Computed values

compound & symmetry & method & calculated E$_g$ [eV] & lab value \\
\hline
InCuSeS & #9 & hybrid DFT (HSE06) & 1.08 & InCuSeS (alloy, I-42d): band gap 1.2 eV \\